Simulation summary

Ag3BiSe4 (space group #121), (001) in-plane biaxial strain of +1.2% / PBEsol / average volume per atom 27.4 Å^3/atom
Na2Pt4S5Se (space group #8) / HSE06 / CBM effective mass 0.41 m₀
ordered TiSe1.5Te0.5 (space group #156), using the Mo2Se3Te cell parameters / rev-vdW-DF2 / average DOS within approximately ±0.2 eV of the Fermi level 0.687 states/eV per atom
Ba2CdF6 (space group #139), using the Ba2CoF6 cell parameters / HSE06 / theoretical band gap Eg 5.93 eV
InRu2Y3 (space group #123) / PBEsol+DMFT / theoretical band gap Eg 0.00 eV
AuSnSb (space group P4/nmm) / HSE06 / theoretical band gap Eg 0.00 eV
Sb5ScTe9 (space group #156) / r2SCAN+D3(BJ) / bulk elastic modulus 31 GPa
Zr4TaN4 (space group I4/m) / PBEsol / average volume per atom 12.7 Å^3/atom
LiTaO3 (space group P4/mbm) / rVV10 / average volume per atom 11.7 Å^3/atom; vs measured: LiTaO3 (R3c): volume = 10.57 Å³/atom (293 K, diffraction)
O8Pb5Sr3 (space group #107) / HSE06 / theoretical band gap Eg 2.58 eV
C2Cl4N3P (space group #63), (001) in-plane biaxial strain of +0.5% / HSE06+D3 / lattice parameter a 7.321 angstrom / cell parameter along the b axis 12.94 angstrom / unit-cell parameter c 8.764 angstrom / density 1.911 g cm⁻³ / ⟨dNN⟩ 1.553 angstrom / shortest P–neighbor distance in the first coordination shell 1.608 angstrom
AgAu2Ba4CuO8 (space group #139), at 10 gigapascals / r²SCAN / lattice parameter a 5.390 angstrom / unit-cell parameter c 17.43 angstrom / density 8.148 g cm⁻³ / ⟨dNN⟩ 2.111 angstrom / shortest Au–neighbor distance in the first coordination shell 1.959 angstrom / largest Au–ligand distance in the first coordination shell 1.962 angstrom